Computed values

crystal & symmetry & case & functional & result & measured \\
\hline
CoV$_{2}$Se$_{4}$ & C2/m, #12 & -1% strain applied along the [100] axis & DFT (PBEsol) & DOS near E$_{F}$ (about ±0.2 eV) 0.710 states/eV per atom; ΔE vs. the undeformed cell 0.854 meV/atom; uniaxial stress (+ tensile, − compressive) -1.742 GPa & - \\
rock salt PbTe & Fm$\bar{3}$m, #225 & - & rSCAN & volume per atom 34.8 A^3/atom & volume = 33.36 Å³/atom (120 K, diffraction) \\